Calculated properties

[GGA-PBEsol] RuCu2Co2 in I4/mmm: formation energy = 0.23 eV/atom
[PBEsol0] Na4PbO3 in Cc: theoretical band gap = 3.68 eV
[r²SCAN] Sr4V6WO16 in I-43m: largest spin moment on one atom = 1.850 μB
[PET-OMAD-S (machine-learned potential)] B4PAs2Sb in Pmm2: elastic Debye temperature = 603.8 K
[GGA-PBE] Zn2NBr, isolated sheet, biaxial in-plane strain ε = -2% (remark: doubtful): electron affinity = 3.46 eV
[MACE-MPA-0 (machine-learned potential)] FePtNi2 in P2/m, (010) in-plane biaxial strain of +1.5%: energy relative to the unstrained cell = 4.389 meV/atom, mean in-plane stress, positive in tension = 3.531 GPa
[GGA-PBE] Sc2InAlN4 in C2/m (remark: doubtful: the k-points may have missed a band edge, or a crossing of bands): hole mass (harmonic mean over directions) = 0.662 m_e
[GGA-PBE] orthorhombic BaI2 in Pnma: lowest optical phonon at the zone centre (negative if imaginary) = 17.34 cm⁻¹
[GGA-PBEsol] rock-salt TaC, at a pressure of 7.5 GPa: density of states within about 0.2 eV of the Fermi level = 0.307 states/eV per atom, mean Fermi velocity = 9.767 10⁵ m/s, Drude plasma energy (mean over directions) = 8.404 eV, resistivity times mean free path, ρλ (mean over directions) = 6.882 10⁻¹⁶ Ω m² [lab value: TaC (Fm-3m) at ambient pressure: plasma energy = 7.9 eV (fit to optical phase data)]
[r²SCAN] Si4CSn3 in Pm, +2% uniaxial strain parallel to [010]: theoretical band gap = 0.00 eV
[AM05] AlSc3O6 in R3, -3% uniaxial strain parallel to [0001]: hole mass (harmonic mean over directions) = 1.171 m_e
[GGA-PBEsol] ZrWO5 in Pm, -3% biaxial strain in the (100) plane: lattice constant a = 3.935 Å, lattice constant b = 3.667 Å, lattice constant c = 6.359 Å, density = 6.466 g/cm³, mean distance to the nearest neighbour = 1.873 Å, shortest distance from O to its first shell of neighbours = 1.776 Å
[HSE06@PBE] ordered WS0.75Se1.25 in P3m1, (0001) in-plane biaxial strain of +3%: theoretical band gap = 0.90 eV
[GGA-PBE] chalcopyrite-type LiPN2, (001) in-plane biaxial strain of -0.5%: lattice constant a = 4.537 Å, lattice constant c = 7.362 Å, density = 2.889 g/cm³, mean distance to the nearest neighbour = 1.762 Å, shortest distance from P to its first shell of neighbours = 1.652 Å, longest distance from P to its first shell of neighbours = 1.652 Å [lab value: unstrained LiPN2 (I-42d): a = 4.575, c = 7.118 Å (quoted from Schnick and Luecke)]
[LDA] ordered Ga0.875Al0.125N in Cm, -1.5% uniaxial strain parallel to [010]: electron effective mass = 0.18 m_e
[WC] PbBi2HfO6 in R32, at a pressure of 6 GPa: theoretical smallest direct gap = 0.851 eV
[GGA-PBEsol] InGaSeTe in Ima2, (001) in-plane biaxial strain of +1%: longest distance from Ga to its first shell of neighbours = 2.656 Å, strain normal to the (001) plane = -0.735 %
[WC] CdSc2O4 in Fd-3m (remark: doubtful): hole mass (harmonic mean over directions) = 0.872 m_e
[PET-OMat-S (machine-learned potential)] MgFe2B2 in I4/mmm (remark: not the ground state): elastic constant C44 = 98.38 GPa, Poisson's ratio (Hill average) = 0.293
[GGA-PBEsol] SnGe2TiO8 in Cmm2: volume = 10.4 Å³/atom
[GGA-PBE] InAl3P2As2 in Pmm2, (010) in-plane biaxial strain of +3%: electron effective mass = 0.11 m_e
[GGA-PBE] ScIn2GaN4 in P3m1: formation energy = -0.43 eV/atom
[LDA (VWN)] Fe4N in Pm-3m, +1% uniaxial strain parallel to [001]: density of states within about 0.2 eV of the Fermi level = 1.121 states/eV per atom, spin polarisation near the Fermi level = -23.85 %, largest spin moment on one atom = 2.821 μB [lab value: unstrained Fe4N (E2_1 cubic, Pm-3m): ordered moment = 2.01 μB (for Fe, 3c site)]
[GLLB-SC] α-NaAlO2 in R-3m, +1.2% biaxial strain in the (0001) plane: hole mass (harmonic mean over directions) = 2.949 m_e
[r²SCAN] PbSrTi2O6 in P4/mmm, +4.5% shear strain between [110] and [001]: theoretical smallest direct gap = 2.323 eV
[PET-OMat-S (machine-learned potential)] ordered Ge0.8Sn0.2 in C2/m: volume = 26.3 Å³/atom
[r²SCAN] SnSe, isolated sheet: electron affinity = 3.27 eV
[PBE+D3(BJ)] WMoSe2Te2 in P-6m2, (0001) in-plane biaxial strain of +1%: energy relative to the unstrained cell = 2.459 meV/atom, mean in-plane stress, positive in tension = 1.848 GPa
[GGA-PBE] CdIn2Se2Te2 in Fmm2: volume = 33.7 Å³/atom
[TASK] CdP2 in P2_1/c: hole mass (harmonic mean over directions) = 0.370 m_e
[GGA-PBE] Os3Ga in P6_3/mmc: density = 18.40 g/cm³, mean distance to the nearest neighbour = 2.680 Å, lattice constant a = 5.543 Å, lattice constant c = 4.344 Å, mean distance from the Os site to its 12 nearest neighbours = 2.738 Å
[GGA-PBEsol] Ba2RuTaO6 in Fm-3m: formation energy = -2.58 eV/atom